First-principles data

Mg2Ge5ZnO8 [P4mm], at 0.5 GPa / r2SCAN+rVV10 / mean atomic volume: 13.4 Å3/atom
C12H14Cl2P2O8 [P-1] / HSE06+D3(BJ) (remark: doubtful) / m$_h$* (harmonic average over directions): 3.599 m_0
TaNbRh$_6$ [P4/mmm, #123] / rSCAN / DOS within ~0.2 eV of E$_F$: 0.504 states/eV per atom
VMn2 [I4/mmm] / SevenNet-0 (machine-learned potential) / mean atomic volume: 11.6 Å3/atom
In$_3$Al$_3$As$_4$Bi$_2$ [Cm, #8] / PET-OMAD-S (machine-learned potential) (remark: without LO-TO splitting) / highest phonon wavenumber at q = 0 (without LO–TO splitting): 330 cm⁻¹
Ag$_2$GeSiTe$_4$ [Fmm2, #42] / PET-OMat-S (machine-learned potential) / compression modulus: 31 GPa
HgCd$_4$S$_3$Se$_2$ [Imm2, #44] / Stillinger-Weber (force field) / compression modulus: 59 GPa
Cs$_2$ZrBr$_5$Cl [I4mm, #107] / DFT (PBEsol) (remark: doubtful) / m$_h$* (harmonic average over directions): 1.192 m_0
ScRuAl5 [P4/mmm] / LAK (remark: doubtful: it includes the strain energy of another functional's geometry) / heat of formation: -0.55 eV/atom
Lu$_2$O$_3$ (lutetium oxide) [Cmcm, #63] / DFT (PBEsol) / average electron effective mass: 0.63 m_0
C$_{12}$H$_{36}$Cl$_{12}$O$_6$S$_6$Tc$_3$ [P$\bar{1}$, #2] / vdW-DF-cx / max. atomic spin moment m$_s$: 2.214 μ_B
Ag$_4$PbGeSe$_2$Te$_4$ [Cm, #8] / DFT (r2SCAN) / heat of formation: -0.14 eV/atom
CBrN [I4mm] / SevenNet-0+D3(BJ) (machine-learned potential) (remark: without LO-TO splitting) / highest phonon wavenumber at q = 0 (without LO–TO splitting): 2238 cm⁻¹ [experimental value: CBrN (Pmmn): highest zone-centre phonon 2190 cm⁻¹ (polycrystal, 78 K, Raman)]
MnSTe [P$\bar{6}$m2, #187] / r2SCAN+rVV10 (remark: not the ground state) / mean atomic volume: 22.2 Å3/atom
Nb2SSeTe2 [P3m1], P3m1 order with 4% unlike pairs / r2SCAN+D3(BJ) / DOS within ~0.4 eV of E$_F$: 0.764 states/eV per atom / relative energy vs. the P3m1 ordering with 8% heteroatomic pairs: 13.89 meV/atom
CaCu$_2$GeS$_4$ [I$\bar{4}$2m, #121] / MACE-MPA-0 (machine-learned potential) (remark: without LO-TO splitting) / highest phonon wavenumber at q = 0 (without LO–TO splitting): 361 cm⁻¹
IrCo$_6$Ti$_5$ [Cmmm, #65], in the IrCo$_6$Ni$_5$ lattice / HSE12 / DOS within ~0.4 eV of E$_F$: 0.514 states/eV per atom
KMgPO$_4$ (potassium magnesium phosphate) [P2$_1$/c, #14] / DFT (PBEsol) / lattice parameter a: 8.531 Å / lattice parameter b: 5.074 Å / cell length c: 19.13 Å / density ρ: 2.541 g/cm^3 / average nearest-neighbor distance: 1.760 Å / lattice parameter β (conventional cell): 91.34 ° [experimental value: a = 8.549, b = 5.078, c = 18.996 Å (295 K, on the paper's own axes)]
Tl$_3$SeO$_4$F [I4/mcm, #140] / LAK / theoretical E$_g$ (direct): 3.497 eV
CoPdPt$_6$Ge$_4$ [Pm, #6] / SevenNet-0 (machine-learned potential) (remark: doubtful: it relaxed to a cell whose proportions differ from the given one's by over 8%) / compression modulus: 126 GPa
Ca$_3$SiN$_3$ [R$\bar{3}$, #148], in the Sr$_3$SiN$_3$ lattice / PBEsol+D3(BJ) / m$_h$* (harmonic average over directions): 0.716 m_0
MgTi$_2$O$_4$ [Cmcm, #63], (001)-plane biaxial strain: -1.5% / DFT (PBEsol) / DOS within ~0.4 eV of E$_F$: 0.391 states/eV per atom / strain energy per atom: 5.989 meV/atom / mean in-plane stress σ$_∥$ (positive = tensile): -6.470 GPa
MgLaIrGe2 [F222], F222 order / DFT (PBEsol) / heat of formation: -0.65 eV/atom
C$_5$H$_3$I$_2$N [Fmm2, #42], P = 2 GPa / rVV10 / theoretical E$_g$ (direct): 2.972 eV